{"formula": "orthorhombic Y2Sc2InGa2N7", "sg": "Imm2, #44", "case": "biaxial ε∥ = +2%, (010) plane", "xc": "r²SCAN", "harmonic mean of the directional hole effective masses [m_e]": 0.466, "strain energy Es [meV atom⁻¹]": 10.72, "⟨σ∥⟩ (tension positive) [GPa]": 6.800}
{"formula": "tetragonal Pb2ZrSnO6", "sg": "P4mm, #99", "xc": "r²SCAN", "harmonic mean of the directional hole effective masses [m_e]": 0.996}
{"formula": "rhombohedral Ag6SiMoO8", "sg": "R3, #146", "xc": "GGA-PBE", "remark": "doubtful", "harmonic mean of the directional hole effective masses [m_e]": 3.863}
{"formula": "rhombohedral ordered Ge1.5Si1.5N4", "sg": "R3, #146", "case": "under uniaxial strain of +1.5% in the [0001] direction", "xc": "GGA-PBEsol", "remark": "doubtful", "harmonic mean of the directional hole effective masses [m_e]": 1.311}
{"formula": "cubic ordered PbZr0.5Ti0.5O3", "sg": "Fm-3m, #225", "xc": "GGA-PBEsol", "harmonic mean of the directional hole effective masses [m_e]": 0.440}
{"formula": "smithsonite (ZnCO3)", "sg": "R-3c", "case": "+1.5% biaxial strain in the (10-10) plane", "xc": "GGA-PBEsol", "harmonic mean of the directional hole effective masses [m_e]": 1.579, "strain energy Es [meV atom⁻¹]": 1.975, "⟨σ∥⟩ (tension positive) [GPa]": 2.821}
{"formula": "monoclinic zirconium(IV) chloride", "sg": "P2/c, #13", "xc": "vdW-DF-cx", "remark": "doubtful", "harmonic mean of the directional hole effective masses [m_e]": 2.323}
{"formula": "ScBiSb2Se2Te4", "case": "two-dimensional (2D) nanosheet, uniaxial Δa/a0 = +3% at fixed transverse dimensions, with a the shortest lattice vector", "xc": "GGA-PBE", "harmonic mean of the directional hole effective masses [m_e]": 1.007, "strain energy Es [meV atom⁻¹]": 5.024, "2D uniaxial stress σ (positive in tension) [N/m]": 1.712}
{"formula": "tetragonal LuYAl2O6", "sg": "P4/mmm, #123", "xc": "GGA-PBEsol", "harmonic mean of the directional hole effective masses [m_e]": 0.728}
{"formula": "wurtzite silicon carbide", "case": "strained +2.25% in shear between [1-100] and [0001]", "expt.": "unstrained SiC (α, hexagonal, P63mc): hole mass 1 m_e", "xc": "GFN1-xTB (tight binding)", "harmonic mean of the directional hole effective masses [m_e]": 1.046, "strain energy Es [meV atom⁻¹]": 1.919, "shear stress component [GPa]": 2.415}
{"formula": "InAlBN3", "sg": "P3m1", "xc": "r²SCAN", "remark": "doubtful", "harmonic mean of the directional hole effective masses [m_e]": 0.581}
{"formula": "rhombohedral AsSbI6", "sg": "R3, #146", "xc": "vdW-DF-cx", "harmonic mean of the directional hole effective masses [m_e]": 0.861}
{"formula": "ordered Hf0.5Zr0.5Si0.5Ge0.5Te4", "case": "two-dimensional (2D) nanosheet, uniaxial strain εxx = +2%, x ∥ shortest lattice vector", "xc": "GGA-PBE", "harmonic mean of the directional hole effective masses [m_e]": 0.226, "strain energy Es [meV atom⁻¹]": 2.870, "2D uniaxial stress σ (positive in tension) [N/m]": 1.224}
{"formula": "cubic perovskite thallium manganese fluoride", "case": "under uniaxial strain of +1.5% in the [001] direction", "expt.": "unstrained TlMnF3 (Pm-3m): ordered moment 4.9 μB (for Mn, neutron powder diffraction)", "xc": "GGA-PBE", "harmonic mean of the directional hole effective masses [m_e]": 3.269, "maximum atom-resolved spin moment [Bohr magnetons]": 4.410, "strain energy Es [meV atom⁻¹]": 0.584, "uniaxial stress (+ tensile, − compressive) [GPa]": 0.982}
{"formula": "Li2TaNbO6", "sg": "R-3", "xc": "PW91", "harmonic mean of the directional hole effective masses [m_e]": 1.905}
{"formula": "zincblende cadmium selenide", "expt.": "CdSe (P63mc): hole mass 0.6 m_e", "xc": "GGA-PBE", "harmonic mean of the directional hole effective masses [m_e]": 0.141}